{"compound": "cubic YNi3", "space_group": "Pm-3m", "method": "DFT-LDA", "net magnetic moment μ [μ_B/atom]": 0.0, "experimental value": "YNi3 (R-3m): saturation moment per atom 0.03 μB (magnetic measurement)"}
{"compound": "monoclinic AuCu5Sn6", "space_group": "C2/m", "method": "GGA-PBEsol", "length of lattice vector a [angstrom]": 21.61, "unit-cell parameter b [angstrom]": 4.150, "lattice parameter c [angstrom]": 5.099, "D_calc [g/cm^3]": 8.911, "mean nearest-neighbour distance [angstrom]": 2.612, "β angle of the conventional unit cell [deg]": 90.28}
{"compound": "monoclinic SiGe", "space_group": "Pm", "system": "uniaxial strain ε = -2% along [001]", "method": "GGA-PBEsol", "remark": "without LO-TO splitting", "highest-frequency Γ mode without LO–TO splitting [cm-1]": 479, "experimental value": "Si0.5Ge0.5 (diamond-type random alloy, Fd-3m): highest zone-centre phonon 490 cm⁻¹ (film, 300 K, Raman scattering)"}
{"compound": "orthorhombic Pd5PtGe3", "space_group": "Amm2", "system": "(001)-plane biaxial strain: -3%", "method": "GGA-PBEsol", "cell volume per atom [Å³ per atom]": 15}
{"compound": "Si5CGe4", "space_group": "R3m", "method": "GGA-PBE", "density of electronic states g(E) within roughly 0.2 eV on either side of the Fermi level [states/eV per atom]": 0.082}
{"compound": "monoclinic NiCu5", "space_group": "C2/m", "method": "GGA-PBEsol", "formation energy [eV atom⁻¹]": 0.0}
{"compound": "cubic Fe3AlH", "space_group": "Pm-3m", "system": "ferromagnetic order", "method": "PW91", "net magnetic moment μ [μ_B/atom]": 1.2}
{"compound": "rhombohedral silver chromium disulfide (AgCrS2)", "space_group": "R3m", "method": "PET-OMat-S (machine-learned potential)", "cell volume per atom [Å³ per atom]": 19, "experimental value": "volume 18.11 Å³/atom (diffraction)"}
{"compound": "hexagonal NiSe", "space_group": "P63/mmc", "method": "LAK", "density of electronic states g(E) within roughly 0.2 eV on either side of the Fermi level [states/eV per atom]": 0.589, "mean Fermi velocity ⟨v_F⟩ [10⁵ m/s]": 4.316}
{"compound": "orthorhombic Hf2Ti2NbN5", "space_group": "Imm2", "method": "MACE-MPA-0 (machine-learned potential)", "bulk modulus K [GPa]": 262}
{"compound": "monoclinic Al8Se5S3", "space_group": "Pm", "method": "HSE06@PBE", "calculated E_g [eV]": 1.9}
{"compound": "Na3As-type trilithium phosphide", "system": "(0001)-plane biaxial strain: +3%", "method": "PBE+D3", "strain energy E_s [meV atom⁻¹]": 9.835, "half-trace of the in-plane stress tensor (compression negative) [GPa]": 3.530}
{"compound": "monoclinic LaCN2Cl", "space_group": "P2_1/m", "system": "under biaxial strain of +4.5% in the (001) plane, other dimensions fixed", "method": "GGA-PBEsol", "calculated E_g [eV]": 3.1}
{"compound": "tetragonal Ba2NbSnO6", "space_group": "I4/m", "system": "same cell size and shape as Sr2NbSnO6", "method": "r²SCAN", "mean nearest-neighbour distance [angstrom]": 2.204, "avg. NN distance at the Ba site (8 neighbors) [angstrom]": 2.883}
{"compound": "rhombohedral Mn2Ni4MgSi", "space_group": "R-3m", "method": "SevenNet-l3i5 (machine-learned potential)", "C44 [GPa]": 33.74}
{"compound": "tetragonal PbHgSe2", "space_group": "P-4m2", "system": "same cell size and shape as CdHgSe2", "method": "RPBE", "remark": "doubtful: the gap is so narrow that the bands may be crossed or inverted", "calculated E_g [eV]": 0.1}
{"compound": "alpha-lanthanum carbide", "method": "r²SCAN", "cell volume per atom [Å³ per atom]": 17, "experimental value": "volume 16.95 Å³/atom (diffraction)"}
{"compound": "GeSc2S2Te2", "system": "sheet, isotropic in-plane strain of +1%", "method": "DFT-LDA", "remark": "doubtful", "work function Φ [eV]": 5.6}
{"compound": "hexagonal Sc2MnO3S", "space_group": "P-6m2", "method": "GGA-PBE", "net magnetic moment μ [μ_B/atom]": 0.7}
{"compound": "monoclinic LaY5O9", "space_group": "Cm", "system": "(001)-plane biaxial strain: +0.8%", "method": "GGA-PBE", "remark": "doubtful", "hole conductivity effective mass (directional harmonic mean) [m_e]": 4.405}
{"compound": "orthorhombic VNbO4", "space_group": "Cmmm", "system": "(001)-plane biaxial strain: +1%", "method": "PET-OMat-S (machine-learned potential)", "strain energy E_s [meV atom⁻¹]": 2.026, "half-trace of the in-plane stress tensor (compression negative) [GPa]": 2.769}
{"compound": "trigonal GeSi5", "space_group": "P-3m1", "method": "GFN1-xTB (tight binding)", "min. optical phonon freq. at Γ (imag. as negative) [cm-1]": 47.72}
{"compound": "trigonal Ga3SbAs2", "space_group": "P3m1", "method": "LDA+SOC", "calculated E_g [eV]": 0.0}
{"compound": "triclinic Na7LiB4O10", "space_group": "P1", "system": "under biaxial strain of +2% in the (001) plane, other dimensions fixed", "method": "HSE06@PBE", "calculated direct band gap [eV]": 5.255}